DFT results

DFT-PBEsol predicts that NbAlCo<sub>4</sub> (F-43m, cubic) has a Voigt-Reuss-Hill Poisson ratio ν<sub>VRH</sub> of 0.316, a polycrystalline longitudinal elastic wave velocity v<sub>l</sub> of 6.712 km s⁻¹, a transverse acoustic velocity v<sub>T</sub> in polycrystalline form of 3.482 km s⁻¹ and an elastic-constant Debye temperature T<sub>D</sub> of 510.1 K.
PBEsol+SOC gives CoPSe (Pmn2<sub>1</sub>, orthorhombic) a density of states within about 0.2 eV of the Fermi energy of 0.113 states/eV per atom.
DFT-r2SCAN predicts that LaYRu2Ge2Si4 (Amm2) has a mean separation ⟨d⟩ between yttrium and its 17 closest neighbors of 3.279 angstrom.
DFT-HSE06 predicts that AlHfBi (P4/nmm, tetragonal) has a volume of 23 Å^3/atom.
DFT-PBEsol predicts that SrAg2Si2 (I4/mmm) has an ab-plane electron-phonon resistivity at room temperature of 11.15 uOhm cm, a c-axis electron-phonon resistivity at room temperature of 7.309 uOhm cm, an electron-phonon coupling strength λ of 0.235 and an electron mean free path (EMFP) at room temperature of 16.25 nm.
DFT-r2SCAN predicts that Ge<sub>2</sub>BiInTe<sub>5</sub> (Cm, monoclinic) has a harmonic mean of the directional hole effective masses of 0.165 m_e.
PET-OMAD-S (machine-learned potential) gives BeMg<sub>3</sub>S<sub>2</sub>Se<sub>2</sub> (R3m, rhombohedral) (remark: without LO-TO splitting) an ω<sub>max</sub>(Γ) of 570 cm-1.
DFT-PBEsol predicts that Ru<sub>7</sub>Ir (Cmm2, orthorhombic) has a compression modulus of 355 GPa.
DD-RSH-CAM gives K3SH (Pm-3m) a calculated E<sub>g</sub> of 5.3 eV.
DFT-r2SCAN predicts that Pb<sub>4</sub>SnSe<sub>5</sub> (R-3m, rhombohedral) has a volume of 29 Å^3/atom.
DFT-HSE06 gives Mo<sub>5</sub>Pt<sub>3</sub> (Cmmm, orthorhombic) an elastic-constant Debye temperature T<sub>D</sub> of 410.4 K.
MACE-MPA-0 (machine-learned potential) gives Sc<sub>2</sub>Ni<sub>2</sub>Zn (Immm, orthorhombic) a compression modulus of 95 GPa.
DFT (LDA) gives Sc<sub>3</sub>Zn<sub>2</sub>Ga (P-3m1, trigonal) a formation enthalpy of -0.5 eV/atom.
DFT-PBEsol gives VNi2Si2 (I4/mmm) (on the lattice of TaNi2Si2) a density of states within about 0.2 eV of the Fermi energy of 0.688 states/eV per atom, a near-E<sub>F</sub> spin polarization of -15.81 % and a highest spin magnetic moment among all atomic sites of 0.749 μ_B.
MACE-MPA-0 (machine-learned potential) predicts that ordered Mg<sub>0.5</sub>Zn<sub>0.5</sub>Se<sub>0.25</sub>Te<sub>0.75</sub> (Cm, monoclinic) has a formation enthalpy of -0.7 eV/atom.
DFT-PBEsol gives CdAs<sub>2</sub> (Pna2<sub>1</sub>, orthorhombic) (remark: without LO-TO splitting) an ω<sub>max</sub>(Γ) of 261 cm-1.
DFT-PBEsol predicts that Hf<sub>2</sub>MoPd (P4/mmm, tetragonal) has a density of states within about 0.2 eV of the Fermi energy of 0.650 states/eV per atom and a mean Fermi velocity ⟨v<sub>F</sub>⟩ of 4.107 10⁵ m/s.
DFT-PBEsol gives Cs<sub>2</sub>Li<sub>4</sub>Br<sub>5</sub>Cl (I-42m, tetragonal) (pressurized to 0.5 GPa) (remark: without LO-TO splitting) an ω<sub>max</sub>(Γ) of 389 cm-1.
DFT-PBEsol gives chalcopyrite AgAlS<sub>2</sub> (I-42d, tetragonal) (uniaxial [001] strain of -1%) a volume of 21 Å^3/atom. Experimentally, unstrained AgAlS2 (I-42d) has a volume of 20.80 Å³/atom (diffraction).
WC predicts that ordered InP<sub>0.6</sub>As<sub>0.4</sub> (Imm2, orthorhombic) (remark: doubtful: it includes the strain energy of another functional's geometry) has a formation enthalpy of -0.2 eV/atom.
TM predicts that Hf<sub>2</sub>CSe (R3m, rhombohedral) has a formation enthalpy of -1.3 eV/atom.
r2SCAN+rVV10 gives B19 TiAu (Pmma) (+1% biaxial strain in the (001) plane) a magnetization M of 0.6 μB/atom.
PET-MAD-S 1.6+D3(BJ) (machine-learned potential) predicts that PtCl3I (C2/m) (+1.2% biaxial strain in the (001) plane) has a volume of 25 Å^3/atom.
DD-PBE0 predicts that YSc<sub>2</sub>In<sub>2</sub>N<sub>5</sub> (Cm, monoclinic) (+4.5% biaxial strain parallel to (001), zero out-of-plane strain) has a calculated E<sub>g</sub> of 2.0 eV.
HSE06+D3 predicts that ZrTeHBr (R3m, rhombohedral) has a frequency of the lowest Γ-point optical mode (negative values denote imaginary frequencies) of 108.8 cm-1.
PET-MAD-S 1.6+D3(BJ) (machine-learned potential) predicts that InGaTe<sub>5</sub> (Cmc2<sub>1</sub>, orthorhombic) (remark: doubtful) has a mixing energy relative to In<sub>2</sub>Te<sub>5</sub> and Ga<sub>2</sub>Te<sub>5</sub> in the Cc structure of 7.939 meV per atom.
vdW-DF-cx gives CdHg<sub>2</sub>SnTe<sub>4</sub> (I-4, tetragonal) a formation enthalpy of -0.1 eV/atom.
SevenNet-l3i5+D3(BJ) (machine-learned potential) gives CsGeF3 (P21/m) a compression modulus of 14 GPa.
DFT-HSE06 gives LuGaAl<sub>2</sub>O<sub>6</sub> (R3m, rhombohedral) a calculated E<sub>g</sub>^dir of 4.643 eV.
DFT-HSE06 predicts that Li<sub>2</sub>GeF<sub>6</sub> (P-31m, trigonal) has a formation enthalpy of -2.8 eV/atom.
rVV10 gives HfNbSe<sub>2</sub>Te<sub>2</sub> (P-3m1, trigonal) a frequency of the lowest Γ-point optical mode (negative values denote imaginary frequencies) of 25.08 cm-1.
PET-MAD-S 1.6 (machine-learned potential) gives K<sub>2</sub>CaMgP<sub>2</sub> (P-4m2, tetragonal) a volume of 28 Å^3/atom.